First-principles data

Calculations on a (11-20)-oriented surface of CaZn2Sb2 (calcium zinc antimonide) [P-3m1, No. 164] (8.8 Å film) with DFT-LDA yield an E_vac − E_CBM of 3.25 eV.
Calculations on a sheet of HfSnSeS3 with DFT (PBEsol) yield a mean nearest-neighbour (NN) spacing of 2.567 Å, a thickness between the outermost atoms of 3.295 Å, an a-axis length of 7.256 Å, a lattice parameter b of 12.81 Å, an average bond length from Se to its 3 closest atoms of 2.681 Å and an average bond length from S to its 3 closest atoms of 2.563 Å.
With PBE0@PBE, we obtain for a free-standing 2D crystal of LiBiCl4 (lithium bismuth chloride) [C2/m, No. 12] (2 layers) a computed E_g of 4.53 eV.
With r2SCAN meta-GGA, we obtain for β-FeB [Pnma] (remark: doubtful: it includes the strain energy of another functional's geometry) a formation energy per atom of -0.22 eV per atom. In experiments on FeB (Pnma), the formation enthalpy is -71.2 kJ/mol (powder, 298 K).
Calculations on In2ScAlN4 (indium scandium aluminum nitride) [P2/m, No. 10] with r2SCAN0 yield a computed E_g of 2.92 eV.
With PET-OMat-S (machine-learned potential), we obtain for CsRbBrI [I4/mmm, No. 139] a B_0 of 11 GPa.
Calculations on a (010)-oriented surface of HfZrN2 (hafnium zirconium nitride) [C2/m, No. 12] (4.8 Å film) with DFT (PBE) yield a mean nearest-neighbour (NN) spacing of 2.115 Å, a film thickness measured between the outermost atomic centers of 3.029 Å and a minimum distance between any two atoms of 2.050 Å.
With DFT-LDA, we obtain for NaSbSeTe [R3m, No. 160] (remark: doubtful) a directionally averaged hole effective mass (harmonic mean) of 0.463 m₀.